DFT results

C14H10In2Cl4O4 (P-1); rVV10 (remark: doubtful: it relaxed to a cell whose proportions differ from the given one's by over 8%); lowest zone-centre optic mode frequency (negative when imaginary) 49.63 cm^-1
Pd3Cu7 (C2/m); DFT-PBEsol; formation enthalpy -0.10 eV/atom
AgPbI3 (Cmcm); DFT-r2SCAN; m_h* (harmonic average over directions) 0.639 m_e
MgZnS2 (Pmc21), -1.2% uniaxial strain along [010]; MS2; CBM effective mass 0.24 m_e
Sb4Te2S (R-3m); DFT (LDA); Voigt–Reuss–Hill shear modulus 28.39 GPa; E_VRH 71.35 GPa; elastic constant C11 98.06 GPa; elastic constant C12 29.48 GPa; elastic constant C13 35.50 GPa; elastic constant C33 56.11 GPa
Ag2BiGaSe4 (C2/m); DFT-r2SCAN; formation enthalpy -0.31 eV/atom
Cd3ZnTe2Se2 (P1); DFT-PBEsol; cell length a 6.183 Å; b-axis lattice constant 6.189 Å; unit cell dimension c 7.531 Å; density 5.750 g cm⁻³; average distance from each atom to its closest neighbor 2.573 Å
Cs2PbTe2 (Ibam), biaxial ε_∥ = +2.4%, (001) plane; DFT-PBEsol; E_strained − E_unstrained 4.275 meV per atom; ⟨σ_∥⟩ (tension positive) 0.562 GPa
LiTiIrSi (F-43m); DFT-r2SCAN; atomic volume 13.2 Å^3/atom
In3Ga3P2Sb3As (P1); DFT-PBEsol; formation enthalpy -0.13 eV/atom
In3Ga4AlAs8 (Pm); B1WC; calculated E_gap 0.66 eV
LiFeO3 (R-3); LAK; largest local magnetic moment (spin contribution) 2.608 μ_B
RuRhCo (P3m1); DFT-r2SCAN; electronic density of states near the Fermi level (within about 0.2 eV) 0.877 states/eV per atom; spin polarisation near the Fermi level -8.65 %; largest local magnetic moment (spin contribution) 2.132 μ_B
TiRh2Al5 (P2/m); DFT-PBEsol; electronic density of states near the Fermi level (within about 0.2 eV) 0.521 states/eV per atom; Voigt–Reuss–Hill shear modulus 59.50 GPa; E_VRH 157.4 GPa; Poisson's ratio (Voigt–Reuss–Hill average) 0.322; aggregate compressional wave velocity V_P 6.396 km s⁻¹; polycrystalline transverse sound velocity 3.275 km s⁻¹
manganese aluminum (Pm-3m); DFT-r2SCAN; cell length a 3.036 Å; density 4.860 g cm⁻³; average distance from each atom to its closest neighbor 2.630 Å [measured: a = 2.98 Å (CsCl type); MnAl (τ (L1_0), P4/mmm): density = 5.2 g/cm³]
double perovskite LiLa2TaO6, at p = 3 GPa; DFT-HSE06; calculated lowest direct bandgap 5.663 eV
ordered Al0.5Ga0.5Se (Cm); rVV10; atomic volume 25.8 Å^3/atom
MnCo2Zn3 (Cmmm); MACE-MPA-0 (machine-learned potential); lowest zone-centre optic mode frequency (negative when imaginary) 103.2 cm^-1
In3AlP2Sb2 (Amm2); PBEsol+D3(BJ) (remark: doubtful: it includes the strain energy of another functional's geometry); total-energy difference E − E(ordered Cmm2) 5.520 meV per atom
Ni2AuAl4 (R-3m); DFT-r2SCAN; formation enthalpy -0.39 eV/atom
Sr2Zn4GeSi3 (P-4m2); WC; atomic volume 19.2 Å^3/atom
CdZn6Se7 (R3m), biaxial ε_∥ = +1.5%, (0001) plane; DFT-r2SCAN; calculated lowest direct bandgap 1.442 eV
Zn2OCl2 (Fddd), uniaxial strain ε = +1% along [001]; DFT-r2SCAN (remark: doubtful); m_h* (harmonic average over directions) 1.276 m_e
IrPtAg2Al4 (P4mm); DFT-PBEsol; incompressibility 142 GPa
Sc2HfN3 (P-3m1); PET-OMAD-S (machine-learned potential); atomic volume 11.2 Å^3/atom
Ta3W3Cr2 (Immm); r²SCAN+rVV10; electronic density of states near the Fermi level (within about 0.2 eV) 0.535 states/eV per atom
TiZr2N (Immm); DFT-PBEsol; electronic density of states near the Fermi level (within about 0.2 eV) 0.749 states/eV per atom; mean Fermi velocity ⟨v_F⟩ 2.964 10⁵ m/s
ZnIn2SnP4 (Pmm2); DFT-HSE06; calculated E_gap 1.13 eV
sodium tetrathioarsenate (I-42m); DFT-PBEsol; atomic volume 26.9 Å^3/atom
marcasite-type rhodium dinitride; DFT-r2SCAN; density 7.882 g cm⁻³; average distance from each atom to its closest neighbor 1.561 Å; cell length a 4.016 Å; b-axis lattice constant 4.868 Å; unit cell dimension c 2.822 Å; average of the 6 shortest interatomic distances from the Rh site 2.097 Å [measured: a = 3.982, b = 4.858, c = 2.834 Å (on the paper's own axes)]
Ca2Zn4AlGa3 (C222); HSEsol; electronic density of states near the Fermi level (within about 0.2 eV) 0.276 states/eV per atom
C12H8AuN5O3 (C2), -0.75% biaxial strain in the (001) plane; r²SCAN+D3(BJ); maximum first-shell C–neighbour separation r_max 1.420 Å; lattice strain Δd/d_0 of the (001) planes 0.812 %